First-principles data

When Be₆C₂N in P-3m1 is calculated with r²SCAN, the V/N is 6.8 Å³ per atom. We ran r2SCAN+rVV10 on potassium hydrogen carbonate in P-1 and found that its V/N is 12.1 Å³ per atom. When Fe₄K₁₃O₁₇ in P-1 is calculated with r2SCAN+U, the V/N is 17.6 Å³ per atom. When CoMnSc₂ in Fm-3m is calculated with r²SCAN, the V/N is 17.5 Å³ per atom. When Fe₃GeSc₂ in P6₃/mmc is calculated with r²SCAN, the V/N is 14.9 Å³ per atom. When double perovskite barium manganese tungstate is calculated with r²SCAN, the V/N is 13.8 Å³ per atom. When Ba2CoSbO6 in I4/mmm is calculated with r2SCAN+U, the V/N is 13.4 Å³ per atom. When Ac₂ClGdO₄ in P4/mmm is calculated with r2SCAN+rVV10, the V/N is 19.3 Å³ per atom. When BaLaNbO₆V in Pc is calculated with r²SCAN, the V/N is 13.1 Å³ per atom. When Ca4La2CTe5 in P-3m1 is calculated with r2SCAN+rVV10, the V/N is 29.9 Å³ per atom. When MgNb₂O₄ in Pnnm is calculated with PBE, the V/N is 11.4 Å³ per atom. We ran r²SCAN on As₂KRh₂ in I4/mmm and found that its V/N is 21.4 Å³ per atom. Experiment gives Al2BaTe4 (P4/nbm) a volume of 34.77 Å³/atom (diffraction). When Al₂BaTe₄ in P4/nbm is calculated with r²SCAN, the V/N is 36.0 Å³ per atom. We ran PBE on Rb3Bi2Br9 in P-3m1 and found that its V/N is 40.7 Å³ per atom. We ran r2SCAN+U on F₅FePd in P-1 and found that its V/N is 12.8 Å³ per atom. As measured, NaMnF4 (P21/c) has a volume of 12.81 Å³/atom (diffraction). We ran r²SCAN on NaMnF4 in C2/m and found that its V/N is 12.9 Å³ per atom. As measured, KFeCl4 (P21) has a volume of 29.37 Å³/atom (293 K, diffraction). When potassium tetrachloroferrate(III) in P1 is calculated with r2SCAN+U+rVV10, the V/N is 27.8 Å³ per atom. When B₂Ba₂CdO₆ in C2/m is calculated with r²SCAN, the V/N is 13.7 Å³ per atom. Measurements on Se4Sn2Sr (Fdd2) find a volume of 28.99 Å³/atom (293 K, diffraction). We ran PBE on Se₄Sn₂Sr in Cmc2₁ and found that its V/N is 28.2 Å³ per atom. In the lab, CrO(OH) (Pmn21) shows a volume of 7.82 Å³/atom (diffraction). We ran r2SCAN+U+rVV10 on beta-chromium oxide hydroxide in Pmn2₁ and found that its V/N is 7.8 Å³ per atom. Experimentally, MnO(OH) (Pnma) has a volume of 8.72 Å³/atom (diffraction). We ran LDA on manganese(III) oxyhydroxide in Cm and found that its V/N is 8.5 Å³ per atom. When LiCrO2 (R-3m) is measured, the volume is 8.76 Å³/atom (diffraction). We ran r²SCAN on lithium chromium oxide in I4₁/amd and found that its V/N is 8.4 Å³ per atom. We ran PBE on vacancy-ordered double perovskite cesium hexachloropalladate(IV) and found that its V/N is 32.8 Å³ per atom. We ran r2SCAN+rVV10 on Ba2HgTe3 in Cmcm and found that its V/N is 38.2 Å³ per atom. In experiments on ThSe2 (Pnma), the volume is 25.41 Å³/atom (diffraction). We ran r2SCAN+rVV10 on thorium diselenide in Pnma and found that its V/N is 25.4 Å³ per atom. We ran r2SCAN+rVV10 on LiMnP in P4/nmm and found that its V/N is 15.6 Å³ per atom. When NaCuMn3Se4 in Cm is calculated with r²SCAN, the V/N is 24.2 Å³ per atom. We ran PBE on Mo₂P₂Sr in I4/mmm and found that its V/N is 19.8 Å³ per atom. When O₆Si₂Ti in Fdd2 is calculated with r²SCAN, the V/N is 17.0 Å³ per atom. When Ca3Ni4Si8 in I4/mmm is calculated with PBE, the V/N is 16.2 Å³ per atom. When CoN₄Zr₄ in Cmcm is calculated with r²SCAN, the V/N is 12.3 Å³ per atom. We ran r²SCAN on InO₄Pa in I4₁/a and found that its V/N is 12.8 Å³ per atom.